DFT results

When orthorhombic Ge₄TeSe₃ in Pmn2₁ is calculated with HSE06 with spin-orbit coupling, the calculated electronic band gap is 0.82 eV.

We ran DD-RSH-CAM on triclinic Al₅V₅O₂₀·H₂O in P1 and found that its calculated electronic band gap is 8.18 eV.

When hexagonal W₂TeSe₃ in P6₃/mmc is calculated with DFT-HSE06, the calculated electronic band gap is 1.62 eV.

When tetragonal Al₇Cu₁₆LaCa₅ in P4/mmm is calculated with DFT-r2SCAN, the calculated electronic band gap is 0.00 eV.

We ran DFT-HSE06 on rhombohedral ZnB₂O₄ in R-3 and found that its calculated electronic band gap is 7.00 eV.

When monoclinic HfCoLa₂O₆ in C2/m is calculated with r2SCAN+U, the calculated electronic band gap is 3.36 eV.

When orthorhombic AlLi₃O₃ in C222₁ is calculated with DFT-r2SCAN, the calculated electronic band gap is 5.65 eV.

We ran DFT-r2SCAN on Lu15Ga5Sn4 in Cmcm and found that its calculated electronic band gap is 0.00 eV.

We ran HSE06 with spin-orbit coupling on rhombohedral Mg₃N₆Te₂ in R-3 and found that its calculated electronic band gap is 3.04 eV.

We ran DD-r2SCANH with spin-orbit coupling on rhombohedral W₂Ba₃O₉ in R-3c and found that its calculated electronic band gap is 6.08 eV.

When Cs3Ga6IrS12 in R3 is calculated with DFT-r2SCAN, the calculated electronic band gap is 2.45 eV.

When tetragonal BiLiNa₂O₄ in P4₂/mnm is calculated with an optimally tuned hybrid with spin-orbit coupling, the calculated electronic band gap is 3.02 eV.

We ran DFT-r2SCAN on AlF3 in P21/m and found that its calculated electronic band gap is 8.92 eV. As measured, AlF3 (R-3c) has a band gap of 11.0 eV (approximate value).

When BeMo2O4 in Pnma is calculated with r2SCAN+U, the calculated electronic band gap is 3.48 eV.

When orthorhombic Be₂Zn₂₅S₂₆ in Imm2 is calculated with DD-r2SCANH with spin-orbit coupling, the calculated electronic band gap is 3.36 eV.

When Sr4As2S in I-42d is calculated with DFT-HSE06, the calculated electronic band gap is 2.13 eV.

We ran an optimally tuned hybrid with spin-orbit coupling on hexagonal ThBaAs₂ in P6₃/mmc and found that its calculated electronic band gap is 0.82 eV.

We ran DFT-r2SCAN on orthorhombic TaCu₃Se₂S₂ in Cmm2 and found that its calculated electronic band gap is 1.88 eV.

When Cs3LiMo6Se8 in P-1 is calculated with DFT-r2SCAN, the calculated electronic band gap is 0.77 eV.

We ran DFT-HSE06 on rhombohedral MgBa₂B₆O₁₂ in R-3 and found that its calculated electronic band gap is 7.19 eV. As measured, it has an optical gap of 6.97 eV (single crystal, UV transmission cut-off).

We ran DFT-HSE06 on Ba3SnS5 in Pnma and found that its calculated electronic band gap is 3.06 eV.

We ran HSE06+D3 on orthorhombic SbAsSe₃ in Pnma and found that its calculated electronic band gap is 0.86 eV.

We ran DFT-HSE06 on Y2Zr3N6 in C2/m and found that its calculated electronic band gap is 1.50 eV.

We ran G0W0 with spin-orbit coupling on triclinic GaIn₅Zn₆As₆Te₆ in P1 and found that its calculated electronic band gap is 1.21 eV.